DFT results

Within r2SCAN meta-GGA, Ir$_{3}$Zn [Cmmm] is found to have an intrinsic resistivity at 300 K of 16 μΩ-cm.
Mn$_{3}$Co [P6$_{3}$/mmc] was studied in r2SCAN meta-GGA (remark: doubtful: a missing or small moment may come from starting with too little spin, or none), where its density of electronic states g(E) within roughly 0.2 eV on either side of the Fermi level equals 1.114 states/eV per atom.
Within rev-vdW-DF2, LiGaSeS [I2$_{1}$2$_{1}$2$_{1}$] is found to have a volume per atom of 22 Å³/atom.
Ti$_{3}$TaO [Pm$\bar{3}$m] was studied in LDA (VWN)+SOC, where its density of electronic states g(E) within roughly 0.2 eV on either side of the Fermi level equals 0.865 states/eV per atom.
Within r2SCAN+SOC, SrCuO2 [Cmcm] (at 5 GPa) is found to have a density of electronic states g(E) within roughly 0.2 eV on either side of the Fermi level of 0.166 states/eV per atom.
CaPb$_{3}$Ga$_{4}$O$_{10}$ [P1] was studied in evGW@r2SCAN, where its theoretical lowest direct bandgap equals 3.207 eV.
Within r2SCAN+D3(BJ)-ATM, HfGe2 [Cmcm] (-1.5% biaxial strain in the (001) plane) is found to have a volume per atom of 17 Å³/atom. Experimentally, unstrained HfGe2 (Cmcm) has a volume of 18.03 Å³/atom (diffraction).
Ca$_{2}$PbI$_{6}$ [C2/m] was studied in rVV10 (remark: without LO-TO splitting), where its maximum zone-center phonon frequency (no LO-TO splitting) equals 195 cm⁻¹.
Sr$_{3}$Fe$_{2}$O$_{5}$ [Immm] (pressure: 6 GPa) was studied in vdW-DF-C09, where its density of electronic states g(E) within roughly 0.2 eV on either side of the Fermi level equals 0.505 states/eV per atom, its spin polarisation near the Fermi level equals -65.15 % and its maximum spin magnetic moment on a single atom equals 2.663 μB. In experiments on Sr3Fe2O5 (Immm) at ambient pressure, the ordered moment is 2.76 μB (for Fe, 1.4 K, neutron powder diffraction).
TiCoNiAl [F$\bar{4}$3m] was studied in DFT (PBEsol), where its heat of formation equals -0.6 eV/atom.
orthorhombic barium titanium oxide (shear strain of +2.25% between the [100] and [001] directions) was studied in AM05+U, where its average high-frequency dielectric constant equals 5.409 and its long-wavelength index of refraction (isotropic average) equals 2.326. In the lab, unstrained BaTiO3 (orthorhombic, Amm2) shows a refractive index of 2.395 (at 589 nm, least principal value). In the lab, unstrained BaTiO3 (tetragonal perovskite, P4mm) shows an electronic permittivity of 5.3 (single crystal, ellipsometry).
Pb3SnSe4 [R-3m] (-3% biaxial strain in the (0001) plane, other dimensions held) was studied in DFT (PBEsol) (remark: without LO-TO splitting), where its maximum zone-center phonon frequency (no LO-TO splitting) equals 170 cm⁻¹.
Mn$_{2}$AlGe [I4mm] was studied in AM05, where its density of electronic states g(E) within roughly 0.2 eV on either side of the Fermi level equals 0.646 states/eV per atom and its mean Fermi speed equals 1.962 10⁵ m/s.
Al$_{4}$PtNi [Cmmm] was studied in r2SCAN meta-GGA, where its density of electronic states g(E) within roughly 0.2 eV on either side of the Fermi level equals 0.332 states/eV per atom, its isotropic shear modulus μ (Hill approximation) equals 38.01 GPa, its E$_{Hill}$ equals 104.7 GPa, its Voigt-Reuss-Hill Poisson ratio ν$_{VRH}$ equals 0.377, its longitudinal sound velocity v$_{l}$ (polycrystalline) equals 5.193 km/s and its shear sound speed (polycrystalline) equals 2.311 km/s.
Within HSE06 hybrid DFT, Hf4PdGa [I422] is found to have a volume per atom of 20 Å³/atom.
SrPdSi$_{3}$ [I4mm] was studied in PET-OMAD-S (machine-learned potential), where its bulk modulus B equals 90 GPa.
Within DFT (PBEsol), LiCaBi [P6$_{3}$mc] is found to have a heat of formation of -0.6 eV/atom.
Within PET-OMat-S (machine-learned potential), Ga$_{2}$Al$_{2}$NSb$_{3}$ [Cm] is found to have a lowest ω$_{opt}$(Γ) (< 0 if imaginary) of 38.09 cm⁻¹.
Ni$_{4}$Zn$_{3}$Al [I4/mmm] was studied in HSE06 hybrid DFT, where its heat of formation equals -0.4 eV/atom.
Within r2SCAN meta-GGA, ferroelectric lithium tantalate (+4.5% (0001) biaxial strain) is found to have an a-axis lattice constant of 5.368 Å, a c-axis lattice parameter of 13.49 Å, a mass density of 6.982 g/cm^3, an average distance from each atom to its closest neighbor of 1.983 Å, a shortest center-to-vertex distance in the O coordination polyhedron of 1.928 Å and a longest O bond length in the first coordination shell of 2.303 Å. Measurements on unstrained LiTaO3 (rhombohedral perovskite, R3c) find a = 5.153, c = 13.78 Å. Measurements on unstrained LiTaO3 (trigonal, R3c) find a density of 7.454 g/cm³ (298 K, X-ray density).
Within DFT (PBEsol), Ga2AlAsSe2S [Cm] is found to have a bulk modulus B of 39 GPa.
sodium zirconium chloride [R$\bar{3}$] was studied in PET-OMAD-S+D3(BJ) (machine-learned potential), where its heat of formation equals -1.9 eV/atom. When Na2ZrCl6 (P-3m1) is measured, the formation enthalpy is -1835 kJ/mol (298 K).
Mg$_{6}$Al$_{2}$N [Fm$\bar{3}$m] (keeping the Mg$_{6}$Ga$_{2}$N lattice) was studied in DFT (PBEsol), where its EPC constant λ equals 0.329 and its 300 K electron mean free path equals 11.56 nm.
ZrNbVN3 [P6322] was studied in r2SCAN meta-GGA, where its heat of formation equals -1.2 eV/atom.